DFT results

At the MACE-MPA-0 (machine-learned potential) level, GePbCSn [P3m1] shows a shear modulus (Hill average) of 12.97 GPa, a Young's modulus (Hill average) of 36.36 GPa, an elastic constant C11 of 96.01 GPa, an elastic constant C12 of 54.35 GPa, an elastic constant C13 of 44.48 GPa and an elastic constant C33 of 79.48 GPa.
According to WC, rhombohedral Au1 Pd1 [R-3m, No. 166] (-0.5% biaxial strain in the (10-10) plane) has a density of states within about 0.2 eV of the Fermi level of 0.650 states/eV per atom and a mean Fermi velocity of 5.129 10⁵ m/s.
Measurements on CdO (Fm-3m) find a volume of 12.94 Å³/atom (diffraction). According to DFT (r2SCAN), CdO [Fm-3m] has a volume of 13 Å³ per atom.
At the DFT (PBE) level, Hf2ZrNbO8 [Pmm2] (+0.75% uniaxial strain along [100]) (remark: doubtful) shows a density of states within about 0.4 eV of the Fermi level of 0.259 states/eV per atom.
At the PET-OMat-S+D3(BJ) (machine-learned potential) level, hexagonal Ga1 In1 S2 [P-6m2, No. 187] shows a lowest optical phonon at the zone centre (negative if imaginary) of 29.29 cm⁻¹.
At the DFT (PBE) level, monoclinic Ge1 O4 Sn1 [P2_1/c, No. 14] (+0.8% biaxial strain in the (001) plane) shows a lowest optical phonon at the zone centre (negative if imaginary) of 127.2 cm⁻¹.
At the DFT (PBE) level, tetragonal Ga1 In3 P4 [P-4m2, No. 115] (-1.6% biaxial strain in the (001) plane) shows a strain normal to the (001) plane of 1.580 %.
According to DFT (PBEsol), monoclinic Al1 Ga3 N2 Sb2 [Cm, No. 8] has a mean distance from the Sb site to its 4 nearest neighbours of 2.628 Å.